| Crystal | Symmetry | Case | Method | Remark | Result | expt. |
|---|---|---|---|---|---|---|
| TiNb4AlC2 | P-6m2 | - | PBEsol | - | density of states within about 0.4 eV of the Fermi energy 0.688 states/eV per atom | - |
| CoNiSi4 | P4/mmm | - | optB86b-vdW | - | density of states within about 0.4 eV of the Fermi energy 0.195 states/eV per atom | - |
| zirconium(III) nitride | I4/mmm | W(Zr), -0.75% (001) epitaxial strain, dopant fraction 1/16 | LDA | doubtful | density of states within about 0.4 eV of the Fermi energy 0.323 states/eV per atom | - |
| orthorhombic cupric telluride | - | Bi(Te), 12.5% Bi-doped | PBE+D3(BJ) | - | density of states within about 0.4 eV of the Fermi energy 0.386 states/eV per atom | - |
| Sr2Sc2CAs2 | P-6m2 | V(Sr)⁰, 28-atom host supercell | r2SCAN | - | density of states within about 0.4 eV of the Fermi energy 0.316 states/eV per atom | - |
| TaNb3O8 | C2/m | - | r2SCAN | - | density of states within about 0.4 eV of the Fermi energy 0.439 states/eV per atom | - |
| millerite (nickel sulphide) | - | V(S)⁰, 30-atom host supercell | PBEsol | - | density of states within about 0.4 eV of the Fermi energy 0.553 states/eV per atom | - |
| Ge2SiC | P3m1 | Mg(Si), on 1 of 9 sublattice sites | PBEsol | - | density of states within about 0.4 eV of the Fermi energy 0.191 states/eV per atom | - |
| TaWC2 | P-6m2 | - | r2SCAN | - | density of states within about 0.4 eV of the Fermi energy 0.481 states/eV per atom | - |
| NbWC2 | P-6m2 | - | PBEsol | - | density of states within about 0.4 eV of the Fermi energy 0.339 states/eV per atom | - |
| NiCuAl2 | P4/mmm | - | PBE | - | density of states within about 0.4 eV of the Fermi energy 0.241 states/eV per atom; shear modulus (VRH average) 62.41 GPa; Young's modulus (Voigt–Reuss–Hill average) 162.8 GPa; elastic modulus C11 178.6 GPa; elastic modulus C12 120.2 GPa; elastic modulus C13 119.9 GPa | - |
| HfSeTe | P-6m2 | - | rev-vdW-DF2 | - | density of states within about 0.4 eV of the Fermi energy 0.438 states/eV per atom | - |
| tin monocarbide | Fm-3m | Ga(Sn), on 1 of 16 sublattice sites | PBEsol | doubtful | density of states within about 0.4 eV of the Fermi energy 0.398 states/eV per atom | - |
| NbSi3C4 | R3m | - | r2SCAN | doubtful: the average over energy may be far from the value at the Fermi level itself, and can even change the other way | density of states within about 0.4 eV of the Fermi energy 0.266 states/eV per atom | - |
| MgMn6Sn6 | P6/mmm | - | WC | - | density of states within about 0.4 eV of the Fermi energy 0.730 states/eV per atom; degree of spin polarisation around EF -17.32 %; maximum site-projected spin moment 2.693 μ_B | ordered moment = 2.32 μB (powder, for Mn, 2 K, neutron diffraction) |
| TiTaSi2 | P-6m2 | Mo(Ta), on 1 of 9 sublattice sites | r2SCAN | - | density of states within about 0.4 eV of the Fermi energy 0.464 states/eV per atom | - |
| MoN | P63/mmc | neutral N interstitial, 32-atom cell | LDA | - | density of states within about 0.4 eV of the Fermi energy 0.371 states/eV per atom | - |
| alpha′-Ag3In | Pm-3m | neutral O interstitial, 32-atom cell | vdW-DF | - | density of states within about 0.4 eV of the Fermi energy 0.290 states/eV per atom | - |
| Ti2TaCo3 | Cm | Nb(Ta) (11-fold site), 25% Nb-doped | PBEsol | - | density of states within about 0.4 eV of the Fermi energy 1.009 states/eV per atom | - |
| Si3C2Ge | Imm2 | - | SCAN | - | density of states within about 0.4 eV of the Fermi energy 0.123 states/eV per atom | - |
| MnInAl | Fmmm | Ge substituting for Al, 25% Ge | LDA | - | density of states within about 0.4 eV of the Fermi energy 0.684 states/eV per atom; degree of spin polarisation around EF 4.94 %; net spin magnetisation per cell 5.352 μ_B; maximum site-projected spin moment 1.456 μ_B | - |
| Hf5Se6Te4 | P3m1 | - | PBE+D3(BJ) | - | density of states within about 0.4 eV of the Fermi energy 0.216 states/eV per atom; shear modulus (VRH average) 24.15 GPa; Young's modulus (Voigt–Reuss–Hill average) 58.21 GPa; elastic modulus C11 92.54 GPa; elastic modulus C12 16.77 GPa; elastic modulus C13 11.57 GPa | - |
| Ti8C5 | R-3m | - | PBEsol | - | density of states within about 0.4 eV of the Fermi energy 0.494 states/eV per atom | - |
| Zr8CN7 | C2/m | - | r2SCAN+rVV10 | - | density of states within about 0.4 eV of the Fermi energy 0.292 states/eV per atom | - |
| RuHf2NbO8 | Cmm2 | La(Hf) (site 2 of 2), on 1 of 4 sublattice sites | PBE | doubtful: the average over energy may be far from the value at the Fermi level itself, and can even change the other way | density of states within about 0.4 eV of the Fermi energy 0.311 states/eV per atom; degree of spin polarisation around EF -84.68 % | - |
| Mg2AgZn | Fm-3m | - | r2SCAN | - | density of states within about 0.4 eV of the Fermi energy 0.249 states/eV per atom | - |
| PtSSe | P3m1 | V(S)⁰ (site 4 of 4), 36-atom host supercell | rev-vdW-DF2 | - | density of states within about 0.4 eV of the Fermi energy 0.273 states/eV per atom | - |
| damiaoite (PtIn2) | - | - | LDA (VWN) | - | density of states within about 0.4 eV of the Fermi energy 0.428 states/eV per atom | - |
| NbRu3O8 | Cmmm | V(Ru)⁰ (site 2 of 2), 24-atom host supercell | PBE | - | density of states within about 0.4 eV of the Fermi energy 0.661 states/eV per atom | - |
| zirconium(IV) carbide | P63/mmc | - | PBE | doubtful | density of states within about 0.4 eV of the Fermi energy 0.180 states/eV per atom | - |
| TaNb6C7 | R-3m | Bi substituting for Nb (site 1 of 3), 16.7% Bi | optB88-vdW | doubtful: the average over energy may be far from the value at the Fermi level itself, and can even change the other way | density of states within about 0.4 eV of the Fermi energy 0.351 states/eV per atom | - |
| indium monoarsenide | I-4m2 | - | r2SCAN+SOC | - | density of states within about 0.4 eV of the Fermi energy 0.384 states/eV per atom | - |